First-principles data

LiLaIn₆ in #123 | MACE-MPA-0 (machine-learned potential) | volume per atom 25.5 Å3/atom
cubic perovskite CsPbBr₃, biaxial ε∥ = +1.5%, (001) plane | PET-MAD-S 1.6 (machine-learned potential) | volume per atom 42.9 Å3/atom; vs expt.: unstrained CsPbBr3 (Pm-3m): volume = 40.45 Å³/atom (diffraction)